crystal; symmetry; case; theory; remark; result; expt.
ZrNbCN; P4/mmm; -; optB88-vdW; -; density of states within about 0.4 eV of the Fermi level 0.387 states/eV per atom; -
orthorhombic germanium selenide; -; 2D form, 2 layers; PBE; -; calculated smallest direct gap 1.002 eV; GeSe (Pnma): smallest direct gap = 1.52 eV (nanostructure, 4 layers, diffuse reflectance)
GaAlO3; R32; Cl substituting for O (site 1 of 2), 1 in 24; PBE+D3; doubtful: it includes the strain energy of another functional's geometry; substitution energy 6.52 eV; -
Mg9ZnCd2O12; C2/m; -; PBE0@PBE; -; calculated band gap 4.73 eV; -
(110) CsF6GeRb surface; #216; 12.7 Å film; HSE06@PBE; -; calculated smallest direct gap 8.096 eV; -
(10-10) 6H-zinc sulfide surface; #186; 11.1 Å film; LDA; -; ionization energy 5.29 eV; ZnS (phase not stated): ionisation energy = 7.5 eV (photothreshold)
S3SeTaW; #156; -; r²SCAN+D3(BJ); -; density of states within about 0.4 eV of the Fermi level 0.324 states/eV per atom; -
MgZn3O4; Amm2; -; HSE06@PBE; -; calculated smallest direct gap 3.005 eV; Mg0.25Zn0.75O (alloy, wurtzite, P63mc): band gap = 3.8 eV (film, 300 K, optical absorption)
TiNbO4; Cmmm; -; LDA; -; formation energy -3.18 eV per atom; -
GeSe6Sn2; #12; 2D form, 1 layer; PBE+D3; -; electron affinity 5.43 eV; -
cadmium metagermanate ilmenite; #148; Sb replacing Cd, 25% Sb; LDA; doubtful: the moment doesn't fit the electron count, so bands are partly filled on this k-mesh; "calculated widest gap near the Fermi level 1.694 eV; calculated gap between filled and empty levels 0.000 eV"; -
ordered InAs0.5P0.5; #115; -; PBEsol; -; "lattice constant a 4.231 Å; lattice constant c 5.981 Å"; -
monoclinic CoSb2; P21/c; (001) surface, 5.8 Å film; PBEsol; -; surface energy 0.90 J/m²; -
Al6AsP2Sb3; #157; -; SevenNet-0+D3(BJ) (machine-learned potential); -; "shear modulus (Hill average) 22.39 GPa; Young's modulus (Hill average) 60.41 GPa; highest zone-centre vibration of the computed cell 405.9 cm⁻¹; energy of mixing from Al2AsSb and Al2PSb in the P3m1 structure -0.424 meV/atom"; -
HfSSe; P3m1; sheet, 3 layers; rVV10; -; calculated smallest direct gap 1.594 eV; -
CdMgO4Zn2; #38; Ga replacing Cd, 1 in 4; r2SCAN; -; "lattice constant a 3.331 Å; lattice constant b 7.845 Å; lattice constant c 8.106 Å; mean distance from the doped site to its 4 nearest neighbours 1.878 Å; change in volume per atom -1.862 %"; -
Hf2CoCuGe2; R3m; (11-20) surface, 8.2 Å film; r2SCAN; doubtful: it includes the strain energy of another functional's geometry; surface energy 2.24 J/m²; -
GST124; #160; Au replacing Ge, 1 in 4; rev-vdW-DF2; doubtful; "lattice constant c 40.86 Å; mean distance from the doped site to its 3 nearest neighbours 2.812 Å"; -
boron nitride; #187; S replacing N (site 1 of 2), 1 in 18; HSEsol; doubtful: the cell's symmetry or starting geometry may have kept it from a lower structure; "calculated widest gap near the Fermi level 4.462 eV; calculated gap between filled and empty levels 0.000 eV; largest spin moment on one atom 0.097 μB"; undoped BN (P-6m2): optical gap = 6.04 eV (deep-UV cryogenic micro-photoluminescence of the exciton)
(110) B2 HfRu surface; #221; 9.1 Å film; PBEsol; -; work function 4.49 eV; -
(100) TiSi2-type titanium digermanide surface; -; 5.0 Å film; PBEsol; -; surface energy 1.65 J/m²; -
alpha-tin monosulfide; #62; In replacing Sn, 25% In; LDA; -; calculated gap between filled and empty levels 0.000 eV; -
iridium oxide; #205; -; PBE; doubtful; density of states within about 0.4 eV of the Fermi level 0.607 states/eV per atom; -
CdGeO6SnZn; #146; neutral Ge vacancy, 40-atom cell; LDA; -; "net spin moment of the cell 4 μB; largest spin moment on one atom 0.538 μB"; -